First-principles data

La2CCl (R-3m), neutral Cl vacancy, 28-atom cell, from the pure elements
functional: PET-OMat-S (machine-learned potential)
E_form: 4.3 eV

K2PtCl4 (P4/mmm), Se_Cl, site fraction 1/16
functional: HSE06
computed energy separation between the highest filled and lowest empty states: 1.478 eV
total magnetic moment per cell: 1 Bohr magnetons
largest single-site spin moment (m_max): 0.415 Bohr magnetons

berndtite (SnS2) (P-3m1), atomically thin sheet, 4-layer stack
functional: r²SCAN+rVV10
computed energy band gap: 1.7 eV
observed: SnS2 (P-3m1): band gap = 2.27 eV (monolayer)

GaAlO3 (R32)
functional: r²SCAN+rVV10
computed largest energy gap near the Fermi level: 4.805 eV
computed energy separation between the highest filled and lowest empty states: 4.805 eV
observed: GaAlO3 (alloy, R-3c): band gap = 6.45 eV (film, XPS energy-loss onset)

beta-Y2Si2O7 (C2/m), (110) surface, 5.4 Å film
functional: HSE06@PBE
ionisation energy: 7.4 eV

anti-CdCl2-type Cs2O(11-20) (R-3m), d_slab = 18.6 Å
functional: HSE06@PBE
ionisation energy: 3.3 eV

Al2Cd (I4/mmm)
functional: PBE
density of states within about 0.4 eV of the Fermi energy: 0.413 states/eV per atom

Ni3IrGe2Si2 (I4mm)
functional: PBE
cell parameter a: 4.632 angstrom
c lattice constant: 9.808 angstrom
mass density: 8.993 g/cm^3
mean nearest-neighbor separation: 2.429 angstrom
min. internuclear distance: 2.397 angstrom

Mg2GeSiN4 (Pc), Ga_Si, site fraction 1/4
functional: PBE
total magnetic moment per cell: 0.937 Bohr magnetons
largest single-site spin moment (m_max): 0.125 Bohr magnetons

Hf2Zr2TiN5 (R-3m)
functional: PBEsol
cell parameter a: 3.160 angstrom
c lattice constant: 38.66 angstrom

MnP(100) (Pnma), d_slab = 7.7 Å
functional: PBEsol
density of states within about 0.2 eV of the Fermi energy: 0.845 states/eV per atom
spin polarisation of the electronic states near the Fermi level: -7.59 %
largest single-site spin moment (m_max): 2.106 Bohr magnetons

alpha-Ga2O3(0001) (R-3c), d_slab = 6.7 Å
functional: PBE0@PBE
ionisation energy: 8.9 eV